At the r2SCAN+rVV10 level, the reaction SiH4(g) + Cl* → H* + SiH3Cl(g) (exchange with a surface group; the two bonds swap partners) at a surface Si atom on Cl-terminated Si₀.₅Ge₀.₅(001)-(2×1), pseudomorphically strained to Si (−2.0%) (slab model with a 2.36 nm² lateral cell) (remark: not checked against measurements; one random arrangement of the alloy) shows an adsorption energy before reaction (negative if bound) of -0.13 eV, a reaction energy (from the separated reactants to the separated products) of -0.02 eV, a reaction energy (from the separated reactants to the adsorbed products, before desorption) of -0.06 eV and a desorption energy of the gaseous product of 0.04 eV. At the r2SCAN+rVV10 level, the etch step (*N)SiF3 + HF(g) → *NH + SiF4(g) (HF breaking the last Si-N back bond; once the site has reacted with 2 HF) on β-Si₃N₄(0001) with a mixed termination of 6.0 OH nm⁻² and 6.0 NH nm⁻² (simulation box with 1.50 nm² in-plane area) (remark: the reference surface relaxed to a lower form; the surface is metastable, as it has a lower form) shows a length of the new N-H bond in the product of 1.02 Å. At the HSE06 level, O at an interstitial site in w-aluminium nitride (energetically preferred configuration in each charge state) (remark: not checked against measurements) shows a lowest principal value of the elastic dipole (positive if it expands the crystal) (charge -2, Fermi level at the valence band top) of 3.1 eV, a middle principal value of the elastic dipole (positive if it expands the crystal) (charge -2, Fermi level at the valence band top) of 20.8 eV and a highest principal value of the elastic dipole (positive if it expands the crystal) (charge -2, Fermi level at the valence band top) of 20.8 eV. According to r2SCAN+rVV10, lone Ti atom on a substrate-free h-BN monolayer having a single vacancy at an B site (remark: this method missed its lab check) has a binding energy (at its deepest site, against the free atom, positive if bound) of 11.43 eV, an energy relative to the free atom (at the transition state for passing through) of -10.15 eV, an energy relative to bulk Ti (at its deepest site) of -6.56 eV, an energy relative to bulk Ti (at the transition state for passing through) of -5.28 eV, an energy relative to an adatom on the pristine sheet (at its deepest site) of -10.60 eV and an energy relative to an adatom on the pristine sheet (at the transition state for passing through) of -9.32 eV. According to HSE06, substrate-free 1L h-BN with one adsorbed Br atom (remark: such sites, shapes and spins missed their lab check) has a net spin moment (charge +1) of 0.0 μB, a distance from the Br atom to its nearest neighbour, N (charge +1) of 1.95 Å, a Bader charge of the Br atom (charge +1) of 0.25 e, a net spin moment (charge 0) of 1 μB, a distance from the Br atom to its nearest neighbour, N (charge 0) of 2.73 Å and a Bader charge of the Br atom (charge 0) of -0.18 e. According to PBE0-D3(BJ), the gas-phase reaction GaMe2(CH2Ph) → GaMe2 + CH2Ph (remark: not checked against measurements) has a bond dissociation enthalpy at 298 K of 254.7 kJ/mol and a reaction entropy at 298 K and 1 bar of 172 J/(mol K). At the rev-vdW-DF2 level, CH₃OH on EtCp-precovered Ru(0001) (1.3 EtCp/nm²) (slab area 1.59 × 10⁻¹⁴ cm² per cell) (remark: this method missed its lab check on clean surfaces) shows an adsorption energy (negative if bound) of -0.65 eV. According to r2SCAN+rVV10, free-standing HfO₂(111) (cubic P4̄3m parent phase, thickness of 4 cation layers) (adsorbate-free, no symmetry breaking allowed) (remark: not checked against measurements; keeps its phase only while its symmetry is held) has an effective coordination number in cation layer 1 (counted from the face with the higher vacuum level) of 6.5, an effective coordination number in cation layer 2 (counted from the face with the higher vacuum level) of 7.4, an effective coordination number in cation layer 3 (counted from the face with the higher vacuum level) of 7.5 and an effective coordination number in cation layer 4 (counted from the face with the higher vacuum level) of 6.6. At the ωB97M-V//ωB97X-D3(BJ) level, the gas-phase dissociative electron attachment e⁻ + TaCl3(OtBu) → TaCl2(OtBu) + Cl⁻ (remark: not checked against measurements; spin-contaminated) shows a thermochemical threshold energy at 0 K of 0.65 eV. According to r²SCAN, Y-doped polar orthorhombic ZrO₂ (Pca2₁) with Y on 6.25% of cation sites and charge-compensating vacancies on 1.56% of O sites (in-plane lattice fixed to the polar phase's (111) plane at -3% biaxial strain, most stable orientation of this phase, one Zr₃₀Y₂O₆₃ special quasirandom structure) (remark: not checked against measurements) has a shortest edge of the pseudocubic cell of 5.053 Å, a middle edge of the pseudocubic cell of 5.090 Å and a longest edge of the pseudocubic cell of 5.222 Å. At the HSE06 ΔSCF on r2SCAN+rVV10 geometries level, a C atom (in C6H17HfN2O; bonded to 2 H, N and C; one of 2 alike) of the adsorbed product of the step O-Hf(NEtMe)3* + H2O → O-Hf(NEtMe)2(OH)* + HNEtMe (earlier: Hf(NEtMe)4 binds at O-H and loses NEtMe as HNEtMe) on α-cristobalite SiO₂ (101) with silanol number αOH = 4.9 nm⁻² (single silanols) (coverage = 0.61/nm2) (remark: its lab check passed, but had no case like this; the product may have lower forms) shows a core-level C 1s binding energy (from the vacuum level of the adsorbate-free surface, calibrated to one measured line) of 290.62 eV. At the HSE06 level, B substituting for As in monoclinic diarsenic triselenide (As₂Se₃) (C2/m, #12) (4i Wyckoff site, 6 Se neighbours, mean distance 2.69 Å) (remark: a further charge may be stable; a charge may not be stable; this method missed its lab check) shows a highest stable charge of 0.00 e and a lowest stable charge of -2 e. According to r2SCAN+rVV10 on rev-vdW-DF2 geometries, an ordered monolayer of the carboxylic acid C3H6O2 (R-COOH → RCOO* + ½ H2, R = ethyl) on clean cobalt (0001) surface (5.44 × 10¹⁴ molecules/cm², 2 per cell) (remark: not checked against measurements) has a reaction energy per molecule (from the uncoated surface and the gas, negative if favourable) of -1.18 eV and a work function of the uncoated surface of 5.11 eV. At the r²SCAN level, a Si dangling bond (backed by two Si and one Ge, a centre of the Pb family) near the interface of SiO₂ on strained Si₀.₇₅Ge₀.₂₅(001), lattice-matched in-plane to Si (0.9 Å into the Si0.75Ge0.25 from interface 1, total charge 0, reaction: Si-H → H in one of that atom's back bonds) (remark: one path at one site in one model; the same calculation in HSE06 missed its lab check) shows a forward barrier of 1.71 eV, a reverse barrier of 0.07 eV and a reaction energy (final less initial state) of 1.64 eV. At the r2SCAN+rVV10 level, SiH2Cl2 adsorbed on bare monoclinic ZrO2(-111) (coverage 0.75 per nm², reacted: split into SiH2Cl (on O and Zr) and Cl (on Zr), 1 Si-Cl bond opened) (remark: not checked against measurements; other products may be lower) shows a reactive adsorption energy from the gas (negative if exothermic) of -2.72 eV. According to a collision-limit estimate on CCSD(T)//PBE0-D3(BJ), the gas-phase reaction SiMe3(tBu) → SiMe3 + tBu (remark: not checked against measurements) has a log10 of an upper bound on the high-pressure rate constant in s⁻¹ (200 °C) of -17.9, a log10 of an upper bound on the high-pressure rate constant in s⁻¹ (300 °C) of -11.2 and a log10 of an upper bound on the high-pressure rate constant in s⁻¹ (400 °C) of -6.5. According to B2GP-PLYP-D3(BJ)//ωB97X-D3(BJ), the gas-phase dissociative electron attachment e⁻ + InH(OMe)2 → InH(OMe) + OCH3⁻ (remark: not checked against measurements) has a thermochemical threshold energy at 0 K of 1.64 eV. According to RPBE//rev-vdW-DF2, the reaction IrCp(CO)2(g) + 1/2 CH3CH2OH(g) → Ir(s) + CpH(g) + 1/2 CH3CHO(g) + 2 CO(g) (remark: this method missed its lab check, putting depositions too far uphill) has an electronic reaction energy of 1.63 eV, a reaction free energy with each gas at 1 bar (200 °C) of 0.04 eV, a reaction free energy with each gas at 1 bar (300 °C) of -0.25 eV and a reaction free energy with each gas at 1 bar (400 °C) of -0.54 eV. According to HSE06, C at an interstitial site in zinc-blende gallium monoarsenide (charge 0, spin 1, about Cs symmetry, nucleus: As with 4 Ga at 2.42 to 2.46 Å, 4.91 Å from the atom with the most spin, mean of 2 alike) (remark: the isotropic part lacks core polarization; in a test radical the isotropic part was over 25% off the all-electron value) has a principal ⁷⁵As hyperfine value (smallest in size) of 25.8 MHz, a principal ⁷⁵As hyperfine value (middle in size) of 26.9 MHz and a principal ⁷⁵As hyperfine value (largest in size) of 39.9 MHz. At the PBEsol on rescaled r2SCAN geometries level, a freestanding 0.39-nm-thick (001)-oriented thin film of tetragonal moly disilicide (MoSi₂) (I4/mmm, #139) ([110] transport at 300 K, 3 atomic layers, two Si-terminated surfaces with an as-cut outer Si–Mo interlayer distance of 1.29 Å) (remark: not checked against measurements; the relaxation wasn't fully converged; functionals differ widely on its moments) shows a ballistic conductance per width (Fermi level shifted by -0.2 eV) of 6.83 G₀/nm, a ballistic conductance per width (Fermi level shifted by -0.1 eV) of 7.19 G₀/nm, a ballistic conductance per width (Fermi level shifted by +0.1 eV) of 7.77 G₀/nm and a ballistic conductance per width (Fermi level shifted by +0.2 eV) of 6.79 G₀/nm. At the r2SCAN-D4//ωB97X-D3(BJ) level, the Cl⁻ + GeCl·py channel in gas-phase DEA to the pyridine adduct GeCl₂·py (py: pyridine) (remark: not checked against measurements) shows a thermochemical threshold energy at 0 K of 0.34 eV. According to binary-encounter-Bethe (BEB) theory on Hartree-Fock orbitals with an ωB97M-V threshold, gaseous MoOBr3 (name: tribromooxomolybdenum) (remark: not checked against measurements; its ionization threshold is unsure; Hartree-Fock's electronic state may differ from DFT's) has a total electron-impact ionization cross section at 10 eV of 0.0938 Å², a total electron-impact ionization cross section at 12 eV of 0.357 Å², a total electron-impact ionization cross section at 15 eV of 2.35 Å², a total electron-impact ionization cross section at 20 eV of 6.32 Å², a total electron-impact ionization cross section at 30 eV of 11.4 Å² and a total electron-impact ionization cross section at 50 eV of 15.2 Å². According to transition-state theory on optB88-vdW//r2SCAN+rVV10, the reaction WCl5 → WCl4* + Cl* at a full inhibitor layer of acetylacetone (enol) (bound by Hacac → C5H7O2* + ½ H2; 2.7 per nm²) on pristine W(110) (1.48 nm² supercell, gas pressure 10 Pa) (remark: not checked against measurements; from a constrained structure, not a true saddle; the adsorbed precursor is ionized, so this holds only at about one per cell; the top may be a constrained point on the way into the layer; with estimated vibrations) has a log10 of the rate constant of the reaction from the adsorbed state in s⁻¹ (400 °C) of 1.7. According to PBE0-D3(BJ)//ωB97X-D3(BJ), the formation of the SiH(NSi₂H₆)⁺/H⁻ ion pair in electron collisions with free SiH₂(NSi₂H₆) molecules (remark: not checked against measurements) has a thermochemical threshold energy at 0 K of 9.79 eV. According to LAK on r2SCAN geometries, an O atom (bonded to 1 In, 2 Ga and 1 Zn; 2.88 Å from the defect) at an O vacancy holding one H (charge +1; as H on metal; the missing O was bonded to 1 In, 1 Ga and 2 Zn; nearest metals Zn at 1.7 Å, Zn at 1.8 Å, Ga at 2.1 Å, In at 3.0 Å and Zn at 3.2 Å) in a-InGaZnO₄ model prepared by cooling at 3 K/ps (remark: such values missed their lab check; a learned potential made the glass; includes a lasting rearrangement of the glass) has a quadrupole coupling C_Q of ¹⁷O of -2.22 MHz. At the r2SCAN+rVV10 level, ZrO₂:In,Ta (3.12 and 3.12 cat%, respectively) in the monoclinic P21/c phase (0 GPa, Zr₃₀InTaO₆₄ quasirandom supercell, single configuration) shows an effective coordination number of O of 3.4 and a mean bond length of O of 2.140 Å. At the RPBE on rescaled r2SCAN geometries level, a freestanding 0.5-nm-thick (111)-oriented thin film of orthorhombic titanium disilicide (TiSi₂) (Fddd, #70) (a < b < c, 8 atomic layers thick, both surfaces Si-terminated, cut 0.28 Å above the next Si plane) (remark: partly reconstructed from the ideal cut) shows a density of states at the Fermi level of 0.481 states/(eV atom). At the LAK ΔSCF on r2SCAN geometries level, an O atom (neighbours In at 2.13 Å (which has 6 O), In at 2.17 Å (5 O), In at 2.18 Å (5 O), In at 2.23 Å (6 O)) in non-crystalline In–Ga–Zn oxide with [In]:[Ga]:[Zn] = 5:1:6 (defect-free, melt-quenched sample 1) (remark: not checked against measurements; a learned potential made the glass) shows a core-level O 1s binding-energy shift (relative to its element's mean in the defect-free film) of 0.09 eV. At the r²SCAN level, the Σ = 5 (310) symmetric tilt boundary about [001] in fcc copper decorated with substitutional antimony (GB coverage of one Sb atom per 0.20 nm², uniaxial strain along the GB normal at 0 K with no lateral strain, 40-site bicrystal supercell, shortest dimension 3.6 Å, 12 Å between GBs, zero strain at the solute-free bicrystal length, positive in tension) (remark: not fully relaxed) shows a normal stress (at 18% strain) of 8.6 GPa. At the HSE06 level, O at an interstitial site in rutile magnesium difluoride (remark: a lower state may be missing; this method missed its lab check) shows a highest stable charge of 1 e. According to RPBE, γ-MoNi₃ (with b the longer of the a and b axes) has a lattice constant a of 4.2665 Å, a lattice constant b of 5.0722 Å and a lattice constant c of 4.4976 Å. When MoNi3 (Pmmn) is measured, a = 4.228, b = 5.064, c = 4.448 Å (diffraction, on the paper's own axes). According to r2SCAN-D4//ωB97X-D3(BJ), the gas-phase ion-pair formation e⁻ + Zr(OtBu)2 → Zr(OtBu)⁺ + OtBu⁻ + e⁻ (remark: not checked against measurements) has a thermochemical threshold energy at 0 K of 8.85 eV.